Calculated properties

Formula, Symmetry, Case, measured, Theory, Remark, Result
GaAl3P3As, #25, "neutral V_Al center (site 3 of 3), 32 atoms per supercell", -, DFT-PBE, "doubtful: the cell, or its vacuum, may be too small for this result", mean outward shift of the defect site's first shell of neighbours 0.352 Å; largest shift of a host atom 0.869 Å
LiAgTa2Te6, #12, -, -, PET-OMAD-S (machine-learned potential), without LO-TO splitting, highest zone-center phonon frequency 437 cm-1
Na4IrO4, #87, "(001) face, 7.0-Å-thick slab", -, DFT-PBE, -, theoretical band gap 0.00 eV
beta-Y2Si2O7, -, -, "a = 6.9, b = 8.98, c = 4.72 Å (on the paper's own axes), density = 4.02 g/cm³ (β, theoretical (X-ray) density)", DFT-PBE, -, lattice constant a 6.909 Å; lattice constant b 9.055 Å; lattice constant c 4.775 Å; density 3.932 g/cm³; mean distance to the nearest neighbour 1.753 Å; β of the conventional cell 102.0 °
hcp Ni, -, "neutral O_i center, 36 atoms per supercell", -, DFT-PBE, -, density of states within about 0.4 eV of the Fermi level 1.605 states/eV per atom; spin polarisation near the Fermi level -71.56 %; largest spin moment on one atom 0.725 μB
Al4P2AsSb, R3m, "(11-20) surface, 6.1 Å film", -, PET-OMat-S (machine-learned potential), -, surface energy 0.69 J/m2
L12 TaCo3, Pm-3m, "(111) surface, 4.1 Å film", -, WC, -, density of states within about 0.2 eV of the Fermi level 1.869 states/eV per atom
GaAl5Sb6, #156, "neutral Li_i center, 36-atom simulation cell, with respect to the elemental phases", -, SCAN, doubtful: it includes the strain energy of another functional's geometry, formation energy 0.34 eV